GGA-PBEsol gives cubic tricesium hexafluoroaluminate (ε_[111] = -1%, uniaxial) a V/N of 20 A^3/atom. Experimentally, unstrained Cs3AlF6 (Fm-3m) has a volume of 20.26 Å³/atom (diffraction).
r2SCAN+D3(BJ) gives AlB$_7$P$_8$ in Pmm2 (at a pressure of 2 GPa) a lattice parameter a of 3.257 Å, a unit-cell parameter b of 13.72 Å, a c-axis length of 5.733 Å, a crystal density of 2.271 g/cc, an average nearest-neighbor distance of 1.873 Å and a shortest B–neighbor distance in the first coordination shell of 1.724 Å.
DFT-LDA gives NaCl-type barium selenide a computed band gap E$_g$ of 2.1 eV. As measured, it has a band gap of 3.58 eV.
optB88-vdW predicts that AgCu$_2$Al in R$\bar{3}$m has a computed band gap E$_g$ of 0.0 eV.
rev-vdW-DF2 predicts that SnMgTe$_2$ in P$\bar{6}$m2 has a V/N of 40 A^3/atom.
DFT-LDA gives 2H-WSe2 in P63/mmc (+1.2% biaxial strain in the (0001) plane) a strain energy E$_s$ of 4.158 meV atom⁻¹ and a mean in-plane normal stress in the tension-positive convention of 2.824 GPa.
DFT-LDA predicts that FePtPdNi in P2/m (ε_[100] = +3%, uniaxial) has a N(E) within ~0.2 eV of E$_F$ of 1.139 states/eV per atom, an average band velocity magnitude at E$_F$ of 2.902 10⁵ m/s, a spin polarization near E$_F$ of -59.24 % and a largest on-site spin moment of 2.900 Bohr magnetons.
optB88-vdW predicts that TaW$_6$Mo in R$\bar{3}$m (sheared by +2.25% between the [0001] and [1$\bar{1}$00] axes) has a N(E) within ~0.2 eV of E$_F$ of 0.406 states/eV per atom.
GGA-PBE gives Be$_2$TaVB$_2$ in P$\bar{6}$m2 a computed band gap E$_g$ of 0.0 eV.
PBE+U gives Ba5Ta2V2O15 in P-3m1 a V/N of 14 A^3/atom.
DFT-LDA gives Sn$_3$GeSi$_2$N$_8$ in Pm (under biaxial strain of +0.75% in the (100) plane) (remark: doubtful) a harmonic average of the effective mass of holes over crystal directions of 1.716 m_0.
DFT-LDA predicts that HgZnSSe in R3m (+3% biaxial strain in the (0001) plane, other dimensions held) (remark: doubtful: the gap is so narrow that the bands may be crossed or inverted) has a computed direct band gap of 0.026 eV.
PET-OMAD-S (machine-learned potential) gives In$_5$AlN$_6$ in Cm (ε_[100] = +0.75%, uniaxial) a strain energy E$_s$ of 0.409 meV atom⁻¹ and an axial stress under uniaxial loading (tensile positive) of 1.204 GPa.
r²SCAN gives Na2Zn2O3 in P43212 (-1% biaxial strain in the (100) plane) a c-axis length of 9.266 Å, a crystal density of 4.245 g/cc, an average nearest-neighbor distance of 2.032 Å, a shortest Na–neighbor distance in the first coordination shell of 2.282 Å, a maximum first-shell bond length around sodium of 2.412 Å and a strain component in the direction normal to (100) of 0.979 %.
PBE0 predicts that LiBSe$_2$ in Cm (at a pressure of 5 GPa) has a computed band gap E$_g$ of 0.0 eV.
GGA-PBEsol gives La4FeCuO8 in Cmmm (+1.6% biaxial strain in the (010) plane, other dimensions held) a largest on-site spin moment of 2.687 Bohr magnetons, a strain energy E$_s$ of 7.543 meV atom⁻¹ and a mean in-plane normal stress in the tension-positive convention of 5.474 GPa.
LAK predicts that Sr2ScNbO6 in I4/m (+1.5% uniaxial strain along [100]) (remark: doubtful) has a harmonic average of the effective mass of holes over crystal directions of 2.064 m_0.
PBEsol+D3(BJ) gives In$_2$GaAlO$_6$ in R3 (remark: doubtful) a harmonic average of the effective mass of holes over crystal directions of 1.545 m_0.
DFT-LDA predicts that PtNi$_5$ in Pmmm has a net spin moment of 0.6 Bohr magnetons per atom.
GGA-PBE gives BaSrNb$_2$O$_6$ in P4/mmm a lattice parameter a of 4.097 Å, a c-axis length of 8.169 Å, a crystal density of 6.135 g/cc, an average nearest-neighbor distance of 2.206 Å, a shortest O–neighbor distance in the first coordination shell of 2.013 Å and a maximum first-shell bond length around oxygen of 2.071 Å.
MACE-MPA-0 (machine-learned potential) predicts that Co$_2$Ni$_2$CuPd in P3m1 (ε_[0001] = -1%, uniaxial) has a strain energy E$_s$ of 1.117 meV atom⁻¹ and an axial stress under uniaxial loading (tensile positive) of -2.986 GPa.
DFT-LDA gives NiBNP in P$\bar{6}$m2 (under biaxial strain of +2.4% in the (0001) plane) a N(E) within ~0.2 eV of E$_F$ of 0.574 states/eV per atom, a strain energy E$_s$ of 26.14 meV atom⁻¹ and a mean in-plane normal stress in the tension-positive convention of 13.30 GPa.
PBE+D3 gives an atomically thin sheet of ordered Mg0.5Cd0.5Cl2 (in the MgZnCl4 lattice) a VBM depth below vacuum of 8.0 eV.
GGA-PBE predicts that MgZnSSe in P3m1 (under biaxial strain of +3% in the (0001) plane, other dimensions fixed) has a softest optical mode frequency at q = 0 (negative if unstable) of 60.00 cm⁻¹ and an average high-frequency dielectric constant of 5.420.
GGA-PBEsol predicts that Mg3ZnO4 in P4/mmm (at 10 GPa) has a V/N of 9 A^3/atom.
GGA-PBE gives NiAgRu$_2$ in P4mm a resistivity–mean free path product in the basal plane of 5.505 10⁻¹⁶ Ω m² and a ρ$_{0λ}$ along c of 12.67 10⁻¹⁶ Ω m².
DFT-LDA gives AlB5N6 in Cm (-2.4% biaxial strain in the (100) plane) a lattice parameter a of 13.94 Å, a unit-cell parameter b of 2.552 Å, a c-axis length of 4.198 Å, a crystal density of 3.670 g/cc, an average nearest-neighbor distance of 1.548 Å and a shortest N–neighbor distance in the first coordination shell of 1.479 Å.
GGA-PBE predicts that hcp rhodium metal (remark: without LO-TO splitting) has a highest optical phonon frequency at Γ of 236 cm⁻¹.
r²SCAN predicts that rubidium tetrafluoroaluminate (RbAlF$_4$) in Pmmn has a formation energy of -3.7 eV atom⁻¹.
HSE03 predicts that a sheet of TiZr2S6 (+1.2% uniaxial strain in its plane, at right angles to a shortest lattice vector) has a VBM depth below vacuum of 6.6 eV.
SevenNet-l3i5+D3(BJ) (machine-learned potential) predicts that SnMgO$_2$ in P2$_1$/m has a V/N of 16 A^3/atom.
MACE-MPA-0 (machine-learned potential) gives Na3AlCSe in Ima2 (under biaxial strain of +1% in the (001) plane) a V/N of 21 A^3/atom.